First-principles data

1. IrAl3 (Cmcm): r2SCAN volume 15 Å³/atom
2. V2CrGa (P42/mmc): r2SCAN volume 14 Å³/atom
3. Co3B (Pnma): r2SCAN volume 9 Å³/atom; vs experiment: volume 9.54 Å³/atom (diffraction)
4. CaNi4SbP2 (P4/mmm): r2SCAN volume 15 Å³/atom
5. Ca4Nb2O9 (P1): r2SCAN volume 13 Å³/atom
6. HfNbSn (P4/nmm): r2SCAN volume 21 Å³/atom
7. MoAl (Fd-3m): r2SCAN volume 15 Å³/atom
8. Tl3La2AcSe6 (C2/m): r2SCAN+rVV10 volume 32 Å³/atom
9. RbNa2BiCl6 (R3): r2SCAN+rVV10 volume 29 Å³/atom
10. LaCuGa11 (C2/m): r2SCAN volume 18 Å³/atom
11. Ti2Pt9Cu (P4/mmm): r2SCAN volume 15 Å³/atom
12. Ca4La2As3O2 (I4/mmm): r2SCAN volume 23 Å³/atom
13. ScHfPt (Pnma): r2SCAN volume 20 Å³/atom
14. Mg5AgAu6 (Immm): r2SCAN volume 17 Å³/atom
15. Cu2Al (P-3m1): r2SCAN volume 12 Å³/atom
16. Na4Pt3 (P6/mmm): r2SCAN volume 19 Å³/atom
17. HfCo2Ni (P4/mmm): r2SCAN volume 13 Å³/atom
18. Ra2SrBi2 (Cmc21): r2SCAN+rVV10 volume 48 Å³/atom
19. C11H12O2 (P-1): r2SCAN+rVV10 volume 8 Å³/atom
20. Co2Ni2Rh (C2/m): r2SCAN volume 11 Å³/atom
21. KTlTcBr6 (P-31c): r2SCAN+rVV10 volume 34 Å³/atom
22. TlSc(BO3)2 (R-3): r2SCAN volume 11 Å³/atom
23. K2LiTaO4 (I-4): r2SCAN volume 16 Å³/atom
24. MgIn3Sn3 (R-3): r2SCAN volume 26 Å³/atom
25. CdScPuO6 (P-31c): r2SCAN+U volume 13 Å³/atom
26. ZnMn3F8 (C222): r2SCAN+U volume 15 Å³/atom
27. Ca2PuRuO6 (P21/c): r2SCAN+U volume 13 Å³/atom
28. YAg2Si2 (I4/mmm): r2SCAN volume 18 Å³/atom
29. NiCu12Zn3 (P4/mmm): r2SCAN volume 12 Å³/atom
30. Au2InTe4 (I41/amd): r2SCAN+rVV10 volume 31 Å³/atom
31. TmPS (Pnma): r2SCAN volume 19 Å³/atom
32. NiSi3 (P21/m): r2SCAN volume 14 Å³/atom